Calculated properties

We ran HSE03 on the (100) surface plane of Al₆P₃As₂Sb (C2) (6.0 Å film) and found that its calculated energy gap is 0.5 eV. We ran GGA-PBE on the (112̄0) surface plane of GaAlAsSb (P3m1) (6.2 Å film) (remark: doubtful: it includes the strain energy of another functional's geometry) and found that its γ_surf is 0.5 J/m². When MoSiC₂ (R3m) is calculated with PET-OMAD-S (machine-learned potential) (remark: without LO-TO splitting), the maximum zone-center phonon frequency (no LO-TO splitting) is 779 cm-1. When Zr2Se3S (Cm) is calculated with PET-OMAD-S+D3(BJ) (machine-learned potential), the average volume per atom is 22 Å3/atom. We ran LDA on CrB₄ (Immm) and found that its E_f is -0.3 eV/atom. When a Sn_In center (site 1 of 2) in In₂Ga₃N₅ (R3m) (25% Sn) is calculated with GGA-PBEsol, the lattice constant a is 3.308 Å, the unit cell dimension c is 41.27 Å, the average nearest-neighbor distance at the 4-coordinate dopant site is 2.139 Å and the volume change per atom is 0.428 %. When a freestanding sheet of Bi₂Sb₂Se₃Te₃ (C2/m) (1 layer) is calculated with PBE+D4, the ionisation energy is 5.2 eV. In the lab, MgO (Fm-3m) shows a surface energy of 1.2 J/m² (298 K). We ran rigid-ion Morse (force field) on the (110) surface plane of periclase (MgO) (4.5 Å film) and found that its γ_surf is 2.1 J/m². We ran GGA-PBE on the (11-20) surface of NaLiAl2S4 (P3m1) (9.6 Å film) and found that its calculated smallest direct gap is 2.308 eV. We ran GGA-PBEsol on Cd substituting for Al (site 1 of 2) in In2AlN2As (Pm) (1 in 4) and found that its density of states within about 0.4 eV of the Fermi energy is 0.086 states/eV per atom. We ran GGA-PBE on the (100) surface plane of IrCoNiSi₆ (I4mm) (5.8 Å film) and found that its density of states within about 0.2 eV of the Fermi energy is 0.400 states/eV per atom. When a K substitutional on Rb in Laves phase RbBi<sub>2</sub> (1 in 8) is calculated with GGA-PBE (remark: doubtful), the density of states within about 0.4 eV of the Fermi energy is 0.445 states/eV per atom. When BiVN2F2 (Cmmm) is calculated with MACE-MPA-0 (machine-learned potential), the average volume per atom is 15 Å3/atom. We ran PBE+D3(BJ) on a freestanding sheet of 3R-TaS₂ (R3m) (3 layers) and found that its density of states within about 0.2 eV of the Fermi energy is 0.735 states/eV per atom. In experiments on LiNbO3 (R3c), the volume is 10.61 Å³/atom (293 K, diffraction). When rhombohedral LiNbO₃ (R3c) is calculated with r²SCAN, the average volume per atom is 11 Å3/atom. When Cu4Zn2HfTiSe8 (C2) is calculated with GGA-PBE, the E_f is -0.6 eV/atom. When the (112̄0) surface plane of Sn₂SbCl (R3̄m) (6.7 Å film) is calculated with GGA-PBE, the work function φ is 4.2 eV. We ran GGA-PBE on the (010) surface plane of HfZr₂Ni₃Al₃ (Amm2) (11.8 Å film) and found that its density of states within about 0.2 eV of the Fermi energy is 0.635 states/eV per atom. We ran optB88-vdW on the (001) surface of WMo2Si6 (C222) (13.2 Å film) (remark: doubtful: it includes the strain energy of another functional's geometry) and found that its γ_surf is 2.0 J/m². When ScGa₃O₆ (R3) is calculated with MS2, the calculated energy gap is 3.6 eV. We ran GGA-PBEsol on a (111) film of Mo (about 10 Å thick, with Nb for the outermost Mo) and found that its mean nearest-neighbour distance is 2.610 Å, its vertical distance between the top and bottom atoms is 8.754 Å and its shortest interatomic distance between a substituted site and the remainder of the film is 2.569 Å. We ran r²SCAN on an Al_Zn center (next to 4 S) in Zn₅S₄Se (I4̄) (1 in 15) (remark: doubtful: it includes the strain energy of another functional's geometry) and found that its energy of substitution is 1.4 eV. When a V_Bi (q = 0) center in CoBi (P6₃/mmc) (32-atom cell, Co-rich) is calculated with GGA-PBEsol, the formation energy E_f is 3.3 eV. When a Fᵢ (q = 0) center in Si (I4₁/amd) (under -0.8% of biaxial strain in the (001) plane, 32-atom cell, from the pure elements) is calculated with SevenNet-l3i5 (machine-learned potential), the formation energy E_f is -1.0 eV. When the (010) surface plane of HfTiGe₂ (P2₁/m) (9.5 Å film) is calculated with GGA-PBEsol, the work function φ is 3.8 eV. When Mg7CdZn2S6Se4 (P1) is calculated with TASK (remark: doubtful: the result may have an error that comes from the set-up or the analysis), the effective mass of electrons is 0.31 m_0. We ran GGA-PBEsol on Cu3Al2 (C2/m) and found that its average volume per atom is 12 Å3/atom. Experiment gives bulk TaSe2 (P63/mmc) a band gap of 0 eV (a metal, no gap). When a sheet of 6R-TaSe2 (R3m) (2 layers) is calculated with GGA-PBE, the calculated energy gap is 0.0 eV. We ran GGA-PBEsol on the (11-20) surface of MnHgSeTe (P3m1) (8.8 Å film) (remark: not the ground state) and found that its magnetic moment is 1.2 μB per atom. When a freestanding sheet of Sc₂Ge₂S₅ (P3̄m1) (2 layers) is calculated with r²SCAN+rVV10, the electron affinity (EA) is 5.0 eV. We ran r²SCAN on Hf₂TaNbTi₄O₁₆ (Imm2) (remark: doubtful: it includes the strain energy of another functional's geometry) and found that its E_f is -3.3 eV/atom. We ran GGA-PBE on a neutral Hf vacancy in HfN (P63/mmc) (under +1% of biaxial strain in the (0001) plane, 36-atom cell) and found that its density of states within about 0.4 eV of the Fermi energy is 0.236 states/eV per atom.